DFT results

Sn3Zr3N8 (space group R3); revTPSS; calculated Eg 1.09 eV
ordered Sn0.25Ge0.75O2 (space group Cmmm); DFT-PBEsol; calculated Eg 0.55 eV
V2HfSi3 (space group Cmmm); DFT-PBEsol; calculated Eg 0.00 eV
ZrGeO4 (space group P-4m2); GW (G0W0 from LDA); calculated Eg 2.51 eV
LuLaO3 (space group P3m1); RPBE; calculated Eg 4.15 eV; vs lab value: LuLaO3 (perovskite, Pnma): optical gap = 5.6 eV
Pt2NCl (space group P-4m2), (001) biaxial strain, ε = +1.6%; DFT-HSE06; calculated Eg 0.00 eV
ScNbO4 (space group Cmmm), on the lattice of YNbO4; DFT-r2SCAN; calculated Eg 2.42 eV; vs lab value: unstrained ScNbO4 (monoclinic wolframite-type, P2/c): band gap = 4.8 eV (powder, UV-vis diffuse reflectance)
NaCl-type CaTe; DFT-HSE06; calculated Eg 2.39 eV; vs lab value: optical gap = 4.1 eV
Cs3Cl2Br (space group Immm); PBE0; calculated Eg 6.36 eV
BaSrTi2O6 (space group P4/mmm), +2.25% shear strain between [110] and [001]; GLLB-SC; calculated Eg 3.67 eV; vs lab value: Ba0.5Sr0.5TiO3 (alloy, Pm-3m): optical gap = 3.2 eV (film, spin-coated at 8000 rpm on Si, annealed at 850 C, Tauc plot from reflectance)
ZrO2 (space group P42/nmc); GW (G0W0 from PBE); calculated Eg 5.55 eV; vs lab value: band gap = 5.8 eV (tetragonal)
SrLi4N2 (space group I41/amd); PBEsol+D3(BJ); calculated Eg 0.99 eV
ordered GaAs0.5Sb0.5 (space group P3m1); HSE06+D3(BJ); calculated Eg 0.00 eV; vs lab value: GaAs0.5Sb0.5 (alloy, F-43m): band gap = 0.81 eV
GaPO4 (space group I-4), uniaxially strained by +2.4% along [110]; DFT-PBEsol; calculated Eg 4.79 eV; vs lab value: unstrained GaPO4 (P3121): band gap = 7.1 eV
GeSb2Se4, two-dimensional structure; DFT-HSE06; calculated Eg 0.26 eV
ordered W0.75Mo0.25O3 (space group P4/mmm); MS2; calculated Eg 0.36 eV
ordered AlSe0.5S0.5, two-dimensional structure; HSE06@PBE; calculated Eg 2.82 eV
CdMn2Te3 (space group P3m1); DFT-PBEsol; calculated Eg 0.00 eV
Ge2COS (space group Cc); DFT-PBE; calculated Eg 1.53 eV
vacancy-ordered double perovskite PtRb2Br6, in the K2PtBr6 lattice; HSE06@PBE; calculated Eg 2.17 eV
NiPt3GeSi3 (space group Pm), 5 GPa; r2SCAN+SOC; calculated Eg 0.00 eV
HfSi5N8 (space group I-4), on the lattice of HfGe5N8; HSE06@PBE; calculated Eg 3.66 eV
ordered W0.75Mo0.25Se2 (space group Imm2), (001) biaxial strain, ε = -0.5%; DFT (LDA); calculated Eg 0.79 eV
pseudobrookite-type Ti2MgO5, (100) biaxial strain, ε = -2%; GFN1-xTB (tight binding); calculated Eg 1.75 eV; vs lab value: unstrained Ti2MgO5 (pseudobrookite, Cmcm): band gap = 3.4 eV